Calculated properties

Q: What does GFN1-xTB (tight binding) give for ordered Sn₀.₁₂₅Si₀.₈₇₅ (P4̄3m, cubic)?
A: The volume is 23 Å³/atom.

Q: What does GGA-PBE give for L12 Ni3Fe (Pm-3m)?
A: The volume is 11 Å³/atom.
In the lab, it shows a volume of 11.14 Å³/atom (diffraction).

Task: estimate the MACE-MPA-0+D3(BJ) (machine-learned potential) result for ordered Al₀.₇₅Ga₀.₂₅N (Pm3̄m, cubic) ((001) biaxial strain, ε = +1.5%).
Answer: volume 9 Å³/atom

Task: estimate the GGA-PBEsol result for Al₄PAs₂Sb (Pmm2, orthorhombic) (+1.6% uniaxial deformation along [100]).
Answer: volume 24 Å³/atom

Task: estimate the SevenNet-l3i5 (machine-learned potential) result for Mn₂Pd₃Ag₃ (I4mm, tetragonal).
Answer: volume 16 Å³/atom

Task: estimate the CHGNet 0.3.0 (machine-learned potential) result for ordered GaAs₀.₅Sb₀.₅ (Pmm2, orthorhombic) ((001) biaxial strain, ε = +1%).
Answer: volume 27 Å³/atom

Q: What does PET-OMAD-S (machine-learned potential) give for TaNbAsP (Imm2, orthorhombic) ((010) biaxial strain, ε = -2.4%)?
A: The volume is 16 Å³/atom.

Task: estimate the GGA-PBE result for TiTa₅Ru₆ (P2/m, monoclinic).
Answer: volume 16 Å³/atom

Task: estimate the GGA-PBE result for Fe₂Co₃Pd₃ (P4̄m2, tetragonal).
Answer: volume 13 Å³/atom

Q: What does GGA-PBE give for rock-salt TiN (Fm-3m)?
A: The volume is 10 Å³/atom.
When it is measured, the volume is 9.51 Å³/atom (diffraction).

Q: What does PET-OMat-S (machine-learned potential) give for ordered Ba₀.₅Ca₀.₅Sb₂ (Pm, monoclinic)?
A: The volume is 33 Å³/atom.

Q: What does GGA-PBEsol give for PbSrRu2O6 (Amm2)?
A: The volume is 12 Å³/atom.

Q: What does BLYP give for HfO₂ (Pca2₁, orthorhombic)?
A: The volume is 12 Å³/atom.
Measurements on HfO2 (P21/c) find a volume of 11.53 Å³/atom (diffraction).

Task: estimate the MACE-MPA-0 (machine-learned potential) result for 2H-LiNbS₂ (at p = 8 GPa).
Answer: volume 15 Å³/atom
Experimentally, LiNbS2 (P63/mmc) at ambient pressure has a volume of 15.49 Å³/atom (diffraction).

Q: What does r²SCAN give for cubic SrTiO3 (Pm-3m) (-2% biaxial strain in the (001) plane)?
A: The volume is 12 Å³/atom.
Measurements on unstrained SrTiO3 (Pm-3m) find a volume of 11.91 Å³/atom (diffraction).

Task: estimate the MACE-MPA-0 (machine-learned potential) result for PbCd₅SeTe₅ (P3m1, trigonal).
Answer: volume 38 Å³/atom

Q: What does LDA give for Ti₃NbAl₂C₂ (P3m1, trigonal)?
A: The volume is 13 Å³/atom.

Task: estimate the r²SCAN result for Zr₃VO₈ (Pm3̄m, cubic).
Answer: volume 10 Å³/atom

Task: estimate the MACE-MPA-0+D3(BJ) (machine-learned potential) result for Hg₃Zn₃S₅Se (P3m1, trigonal).
Answer: volume 23 Å³/atom

Q: What does r²SCAN give for CaHgBiF (P4/nmm, tetragonal)?
A: The volume is 23 Å³/atom.

Task: estimate the PET-MAD-S 1.6 (machine-learned potential) result for fluorite CdF₂ (Fm3̄m, cubic).
Answer: volume 13 Å³/atom
Measurements on it find a volume of 13.03 Å³/atom (diffraction).

Q: What does GGA-PBEsol give for InCo (Pm3̄m, cubic)?
A: The volume is 15 Å³/atom.

Q: What does MACE-MPA-0 (machine-learned potential) give for Ta₃NbN₄O₄ (Cm, monoclinic) ((001) biaxial strain, ε = +2%)?
A: The volume is 14 Å³/atom.

Task: estimate the GGA-PBE result for cubic perovskite PbHfO₃.
Answer: volume 14 Å³/atom
Experimentally, PbHfO3 (Pbam) has a volume of 14.12 Å³/atom (diffraction).

Task: estimate the GGA-PBEsol result for Ta₂Se₈I (I422, tetragonal) ((001) biaxial strain, ε = -0.8%).
Answer: volume 26 Å³/atom

Task: estimate the GGA-PBEsol result for LaNi₂Ge₂ (I4/mmm, tetragonal).
Answer: volume 17 Å³/atom

Q: What does MEAM (force field) give for MnFe₂Ni₅ (C222, orthorhombic) ((001) biaxial strain, ε = +1%)?
A: The volume is 12 Å³/atom.

Q: What does GGA-PBE give for CaLa₂Co₂ (C2/c, monoclinic)?
A: The volume is 27 Å³/atom.

Q: What does SevenNet-l3i5 (machine-learned potential) give for Au₂AgGa (P6̄m2, hexagonal) (remark: doubtful: it relaxed to a cell whose proportions differ from the given one's by over 8%)?
A: The volume is 18 Å³/atom.

Q: What does GFN1-xTB (tight binding) give for Ga₂InP₂As (Imm2, orthorhombic)?
A: The volume is 24 Å³/atom.

Task: estimate the GGA-PBE result for hexagonal close-packed Mg ((112̄0) biaxial strain, ε = -1.2%).
Answer: volume 22 Å³/atom
As measured, unstrained Mg (P63/mmc) has a volume of 23.79 Å³/atom (diffraction).

Q: What does PBEsol+U give for scheelite-type AgReO₄?
A: The volume is 13 Å³/atom.
When it is measured, the volume is 14.18 Å³/atom (297 K, diffraction).